Computed values

Q: What does r2SCAN+rVV10 give for CdCl2-type nickel chloride in #166?
A: The magnetic moment per atom is 0.67 Bohr magnetons per atom.

Q: What does LDA give for orthorhombic ordered Hf0.25Ti0.75O2 in #21 (+1.2% uniaxial strain along [010])?
A: The computed direct band gap is 2.305 eV.

Q: What does revPBE give for fluorite iridium oxide?
A: The density of states within about 0.2 eV of the Fermi energy is 0.459 states/eV per atom and the average v_F is 4.695 10⁵ m/s.

Task: estimate the PBE result for rock-salt ZnS in Fm-3m.
Answer: energy difference ΔE with respect to the P3m1 phase 318.0 meV atom⁻¹

Q: What does PBE give for Co22InC6 in F-43m?
A: The average volume per atom is 9.6 Å3/atom.

Q: What does GFN1-xTB (tight binding) give for rhombohedral ordered In0.5Ga0.5P0.5As0.5 in #160 (-0.75% biaxial strain in the (0001) plane)?
A: The energy relative to the unstrained structure is 0.998 meV atom⁻¹ and the mean biaxial stress (tension positive) is -0.882 GPa.

Task: estimate the PBEsol result for Ga7N2P5 in R3m (+0.5% biaxial strain in the (0001) plane).
Answer: average volume per atom 17.6 Å3/atom

Q: What does PBE give for tetragonal WGeSi in #107?
A: The density of states within about 0.2 eV of the Fermi energy is 0.177 states/eV per atom.

Task: estimate the PBE result for Pb2CdSe3 in P-3m1.
Answer: c13 38.84 GPa, c33 73.93 GPa, c44 23.84 GPa, Poisson's ratio (Hill) 0.326, longitudinal wave speed c_L in a polycrystal 3.197 km s⁻¹ and polycrystalline transverse sound velocity 1.624 km s⁻¹

Q: What does EAM (force field) give for orthorhombic CoPd in #65 (+1% uniaxial strain along [001])?
A: The energy relative to the unstrained structure is 0.356 meV atom⁻¹ and the uniaxial stress (tension positive) is 0.881 GPa.

Q: What does MACE-MPA-0 (machine-learned potential) give for zinc-blende cadmium telluride in #216 (+1.6% uniaxial strain along [001], other dimensions held) (remark: without LO-TO splitting)?
A: The highest-frequency Γ mode without LO–TO splitting is 122 cm⁻¹.
As measured, unstrained CdTe (F-43m) has a highest zone-centre phonon of 141 cm⁻¹ (Raman scattering).

Task: estimate the r2SCAN result for tetragonal Fe3PtNi in #99.
Answer: density of states within about 0.2 eV of the Fermi energy 0.632 states/eV per atom, near-E_F spin polarization -60.40 % and largest atomic spin magnetic moment 3.294 μB

Task: estimate the r2SCAN result for BaSrHfTiO6 in F-43m.
Answer: unit-cell edge length a 8.088 Å, D_calc 6.871 g/cm3 and average distance from each atom to its closest neighbor 2.162 Å

Q: What does LDA give for monoclinic GaSb3Se2Te4 in #8 (remark: doubtful: the cells may differ in a second way, such as a distortion that only some of them made, so their differences needn't come from the stated change)?
A: The density of states within about 0.2 eV of the Fermi energy is 0.160 states/eV per atom.

Task: estimate the PET-MAD-S 1.6 (machine-learned potential) result for rhombohedral B2CS in #160 (-1.2% biaxial strain in the (11-20) plane).
Answer: energy relative to the unstrained structure 3.472 meV atom⁻¹ and mean biaxial stress (tension positive) -5.293 GPa

Task: estimate the PBE result for rhombohedral InGaCdO4 in #160 (+4.5% shear strain between [1-100] and [11-20]).
Answer: average distance from each atom to its closest neighbor 2.061 Å, distance from oxygen to the closest atom in its first coordination shell 1.949 Å and first-shell O bond distance (max.) 2.299 Å

Task: estimate the GLLB-SC result for Ge4SSe3 in Pm.
Answer: effective mass of electrons 0.26 m_0

Task: estimate the rVV10 result for ottemannite tin sesquisulfide (+1% biaxial strain in the (010) plane).
Answer: lowest optical-branch frequency at the BZ center (negative for an imaginary mode) 28.18 cm⁻¹

Task: estimate the PBEsol result for orthorhombic NbW in #65 (at 6 GPa).
Answer: average volume per atom 16.0 Å3/atom

Q: What does MACE-MPA-0 (machine-learned potential) give for tetragonal RuFe2Pt in #123 (remark: not the ground state)?
A: The c11 is 165.7 GPa, the c12 is 242.4 GPa, the c13 is 170.4 GPa, the c33 is 254.0 GPa and the c44 is 113.3 GPa.

Q: What does HSE06@PBE give for SnGeSi4 in Imm2 (+0.5% biaxial strain in the (001) plane)?
A: The computed VBM–CBM gap is 0.81 eV.

Task: estimate the PBE0@PBE result for W3MoS6Te2 in Pm (+1.5% biaxial strain in the (001) plane, other dimensions held).
Answer: computed direct band gap 2.507 eV

Task: estimate the PBEsol result for orthorhombic WMo2Si6 in #21 (+1% uniaxial strain along [100]).
Answer: unit-cell edge length a 4.623 Å, unit-cell edge length b 7.915 Å, lattice parameter c 6.559 Å, D_calc 7.532 g/cm3, average distance from each atom to its closest neighbor 2.547 Å and distance from silicon to the closest atom in its first coordination shell 2.536 Å

Task: estimate the SevenNet-0 (machine-learned potential) result for B2 cobalt aluminide in #221 (on the lattice of CoFe) (remark: without LO-TO splitting).
Answer: highest-frequency Γ mode without LO–TO splitting 256 cm⁻¹